Calculated properties

RuZrCoO6 [#33] by r2SCAN+U -> density 6.25 g/cm³, energy above competing phases 45 meV/atom
Mo4Ni3Si5 [Amm2], (001) surface, no spin by r2SCAN -> surface energy 2.0 J/m2
Zn3O2Se [#29] by r2SCAN+rVV10 -> density 5.87 g/cm³, energy above competing phases 96 meV/atom, cohesive energy 3.53 eV/atom
AlGaNi2S5 [#160] by r2SCAN+rVV10 -> magnetic moment 0.0 μB/atom
AlB2-type CrB2 by PBEsol -> volume 7 Å³/atom [experiment: volume = 7.82 Å³/atom (diffraction)]
Mg9Bi2Te6 [#199], (100) slab by r2SCAN+rVV10 -> surface energy 0.2 J/m2
BeZnCu3O5 [#105] by HSE06 -> calculated band gap 2.8 eV
NbAlInTe5 [#1] by r2SCAN+rVV10 -> volume 33 Å³/atom